Simulation summary

compound & space group & case & functional & remark & result & experiment \\
\hline
YScN2 & R-3m, no. 166 & neutral Y vacancy, calculated in a cell of 28 atoms & PBEsol+SOC & doubtful: the moment doesn't fit the electron count, so bands are partly filled on this k-mesh & net spin magnetic moment per cell 1.431 μ_B; max. atomic spin moment ms 0.147 μ_B; maximum absolute m_orb over all atomic sites 0.000 μ_B & - \\
TiMnPd6Zn8 & I4/mmm, no. 139 & - & SevenNet-0 (machine-learned potential) & - & formation energy per atom -0.46 eV per atom & - \\
Na2LiRhH6(110) & Fm-3m, no. 225 & 7.6 Å thick film & HSE06 hybrid DFT & - & calculated E_gap 3.85 eV & - \\
Hf3MoC4 & P-1, no. 2 & B at the C position (next to 5 Hf and 1 Mo), substituted fraction x = 1/16 & MACE-MPA-0 (machine-learned potential) & - & substitution energy 1.01 eV & - \\
CaZn2AlSi(010) & Imm2, no. 44 & 12.3 Å thick film & r2SCAN meta-GGA & - & surface energy γ 1.04 J/m2 & - \\
LuNi4Cd & F-43m, no. 216 & - & BEEF-vdW & - & DOS near EF (about ±0.4 eV) 0.846 states/eV per atom & - \\
EuCuOSe & P4/nmm, no. 129 & - & DFT (PBEsol) & - & unit-cell edge length a 3.925 angstrom; unit-cell parameter c 8.720 angstrom & a = 3.936, c = 8.716 Å \\
CaSn2Te3(11-20) & P-3m1, no. 164 & 6.7 Å thick film & DFT-LDA & - & ionisation energy 4.52 eV & - \\
Ta3TeI7 & P63mc & sheet, 2 layers & HISS+SOC & - & calculated E_gap 0.80 eV & - \\
Ti4Ta4W3(110) & C2/m, no. 12 & 4.5 Å thick film & r2SCAN meta-GGA & - & DOS near EF (about ±0.2 eV) 1.303 states/eV per atom & - \\
Ba2MgN6Ge6O6 & R-3, no. 148 & - & MACE-MPA-0 (machine-learned potential) & - & formation energy per atom -1.12 eV per atom & - \\
CuAuB2S4 & P1, no. 1 & - & r2SCAN meta-GGA & - & vt (polycrystal) 2.572 km s⁻¹; Debye temperature ΘD from the average sound velocity 331.9 K & - \\
Ir2BiO6 & P-31m & (11-20) surface, 7.9 Å film & DFT (PBEsol) & not the ground state; doubtful & workfunction 5.68 eV & - \\
ZnGeO3 ilmenite & - & Pt at the Zn position, substituted fraction x = 1/8 & HSE06 hybrid DFT & - & substitution energy 4.77 eV & - \\
Fe2Ge & - & slab cut parallel to the (110) plane, ~11 Å thick, outermost Fe replaced by Ru & HISS & - & calculated E_gap 0.00 eV & - \\
SrScHfPt2 & I-4m2 & (100) surface, 6.8 Å film & DFT (PBEsol) & - & workfunction 3.54 eV & - \\
Sr3SiCl2 & Immm, no. 71 & - & DFT (PBEsol) & - & formation energy per atom -1.45 eV per atom & - \\
Mn3N2(0001) & R-3c, no. 167 & 9.1 Å thick film & MS-B86bl & - & DOS near EF (about ±0.2 eV) 0.776 states/eV per atom; spin polarization around the Fermi energy 8.82 %; max. atomic spin moment ms 3.077 μ_B & - \\
Y6UO12 & R-3, no. 148 & neutral Li interstitial defect, calculated in a cell of 38 atoms & HSE06 hybrid DFT & - & calculated largest Eg near the Fermi energy 1.786 eV; calculated HOMO-LUMO gap 1.251 eV; net spin magnetic moment per cell 1 μ_B; max. atomic spin moment ms 0.537 μ_B & - \\
HfFe5 & F-43m, no. 216 & Zr at the Hf position, substituted fraction x = 1/4 & r2SCAN meta-GGA & - & DOS near EF (about ±0.4 eV) 0.424 states/eV per atom; spin polarization around the Fermi energy -23.06 %; net spin magnetic moment per cell 46.08 μ_B; max. atomic spin moment ms 3.003 μ_B & - \\
Ca3S5O & Imm2, no. 44 & - & DFT (PBEsol) & - & hole effective mass mh* harmonically averaged over directions 2.293 mₑ; max. Γ phonon freq. (computed cell) 684.1 cm^-1 & - \\
HfRhNiZn & I-4m2, no. 119 & - & HSE06 hybrid DFT & - & DOS near EF (about ±0.2 eV) 0.263 states/eV per atom; average band velocity magnitude at EF 7.468 10⁵ m/s & - \\
A15 Nb3Sn & - & Ag at the Sn position, substituted fraction x = 1/8 & r2SCAN meta-GGA & - & unit-cell edge length a 5.295 angstrom; ⟨d⟩ from the doped site to its 12 NNs 2.957 angstrom; relative change in mean atomic volume -0.540 % & - \\
Pt2In3 & P-3m1, no. 164 & Hf at the In position (11-fold site), with 16.7% hafnium & r2SCAN meta-GGA & - & DOS near EF (about ±0.4 eV) 0.270 states/eV per atom & - \\
Ti3IrO & I4/mcm, no. 140 & - & PBEsol+U & - & DOS near EF (about ±0.4 eV) 0.674 states/eV per atom & - \\
Tl2PbHfS4 & C2/c & - & HSE06 hybrid DFT & - & calculated largest Eg near the Fermi energy 1.428 eV; calculated HOMO-LUMO gap 1.428 eV & - \\
Bi2O2Se & I4/mmm & Ru substituting for Bi, 3.85% Ru & HSE06 hybrid DFT & - & calculated largest Eg near the Fermi energy 1.327 eV; calculated HOMO-LUMO gap 1.327 eV; net spin magnetic moment per cell 5 μ_B; max. atomic spin moment ms 3.625 μ_B & - \\
BaSr4InAl5 & P-6m2 & Sn substituting for Al (3-fold site), 1 in 20 & r²SCAN-L & - & DOS near EF (about ±0.4 eV) 0.571 states/eV per atom & - \\
Y2Se3 & Fddd & (001) surface, 18.1 Å film & r2SCAN meta-GGA & - & ionisation energy 5.41 eV & - \\
MnNiAl2 & P4/mmm, no. 123 & - & HSE06 hybrid DFT & - & magnetic moment per atom 0.79 μB per atom & Ni0.5Mn0.5Al (alloy, Pm-3m): saturation moment per atom 0.385 μB (4 K, vibrating sample magnetometry) \\
MoAu2 & Cmcm, no. 63 & - & WC & - & calculated E_gap 0.00 eV & - \\
NbCo3 & Pmmn, no. 59 & - & OFR2 & doubtful: it includes the strain energy of another functional's geometry & formation energy per atom -0.13 eV per atom & NbCo3 (phase not stated): formation enthalpy -14.1 kcal/mol (298 K) \\